GGA-PBEsol run on Ag3NbTe2S2 (Cmm2) finished: transverse elastic wave velocity in the polycrystal = 1.617 km/s, θ_D^el = 176.2 K
LDA run on InAlO3 (R3c), neutral interstitial fluorine, periodic cell with 40 atoms finished: net spin magnetization integrated over the cell = 1 μB, highest spin moment of any atom = 0.126 μB
r²SCAN run on open-framework Si (Si24) (Cmcm), (001) surface, 6.3 Å film, hydrogen-capped finished: EA = 3.69 eV
HSE06 run on MgSn3O4 (Pmm2) finished: calculated lowest direct bandgap = 2.457 eV
GGA-PBE run on Cu, (0001) film, about 13 Å thick finished: a = 2.577 Å, mean distance to the closest neighbouring atom = 2.556 Å, separation of the outermost nuclei along the surface normal = 10.41 Å
GGA-PBE run on HfTa2C3 (I4/mmm), (0 0 1) slab, 20.2 Å thin film finished: D(E) averaged from about 0.2 eV below to about 0.2 eV above E_F = 0.312 states/eV per atom
r2SCAN+D4+SOC run on PbFCl-type SrFI, two-dimensional (2D) nanosheet, 1-layer-thick film finished: calculated lowest direct bandgap = 4.911 eV
GGA-PBEsol run on ordered Ti2Ga0.5Al0.5C (P-6m2), carbon-site boron, substituted fraction x = 1/8 finished: energy of substitution = 1.55 eV
GGA-PBEsol run on ordered Cs0.25K0.75Br (Im-3m), bromine-site selenium, 12.5% Se doping finished: calculated max. energy gap near E_F = 2.704 eV, calculated gap between the highest occupied and lowest unoccupied levels = 0.000 eV
GGA-PBEsol run on L10 CoPt (P4/mmm), (110) surface, 3.8 Å film finished: E_surf = 2.51 J/m2
GGA-PBE run on YSc7N8 (R-3m) finished: a = 3.231 Å, unit cell dimension c = 63.30 Å
LDA run on 1T-platinum ditelluride, (10-10) slab, 14.0 Å thin film (remark: doubtful: it includes the strain energy of another functional's geometry) finished: E_surf = 0.81 J/m2
GGA-PBEsol run on Zn2SSe (Cm), (010) surface, 5.8 Å film finished: E_surf = 0.44 J/m2
GGA-PBEsol run on ordered TaW1.5Mo0.5 (Cmm2), (0 1 0) slab, 6.8 Å thin film finished: D(E) averaged from about 0.2 eV below to about 0.2 eV above E_F = 0.880 states/eV per atom
WC run on MoPt2-type VPt2 (Immm), (0 0 1) slab, 12.6 Å thin film (remark: doubtful: it includes the strain energy of another functional's geometry) finished: E_surf = 2.62 J/m2
rev-vdW-DF2 run on ordered W0.5Mo0.5SSe (P-6m2) finished: calculated electronic band gap = 0.90 eV; vs experimental value: W0.5Mo0.5SSe (alloy, P63/mmc): optical gap 1.74 eV (nanostructure, UV-Vis absorbance)
GGA-PBEsol run on Li3AgCl3Br (I4mm) finished: conduction-band effective mass = 0.38 m_0
GGA-PBE run on Hf2CN (P-3m1) finished: D(E) averaged from about 0.2 eV below to about 0.2 eV above E_F = 0.287 states/eV per atom, Fermi-surface average of v_F = 5.555 10⁵ m/s
GGA-PBE run on ScTaMo4 (F-43m), neutral antisite molybdenum on the tantalum sublattice, periodic cell with 24 atoms finished: D(E) averaged from about 0.4 eV below to about 0.4 eV above E_F = 0.590 states/eV per atom
SevenNet-l3i5 (machine-learned potential) run on BaNbO3 (P63/mmc), neutral H interstitial, 30-atom cell, from the pure elements finished: defect formation energy = 1.16 eV
r2SCAN+D3(BJ) run on B2NAs (P1) finished: D(E) averaged from about 0.4 eV below to about 0.4 eV above E_F = 0.151 states/eV per atom
MACE-MPA-0 (machine-learned potential) run on vacancy-ordered double perovskite caesium hexachloromolybdate(IV) finished: atomic volume = 34.8 A^3/atom; vs experimental value: volume 29.58 Å³/atom (293 K, diffraction)
GGA-PBEsol run on hcp lanthanum metal (P63/mmc) finished: D(E) averaged from about 0.2 eV below to about 0.2 eV above E_F = 1.823 states/eV per atom, Fermi-surface average of v_F = 3.592 10⁵ m/s
PET-OMat-S (machine-learned potential) run on Be3Ni (I4/mmm), neutral interstitial hydrogen, Be-rich limit, 36-atom supercell finished: defect formation energy = 0.59 eV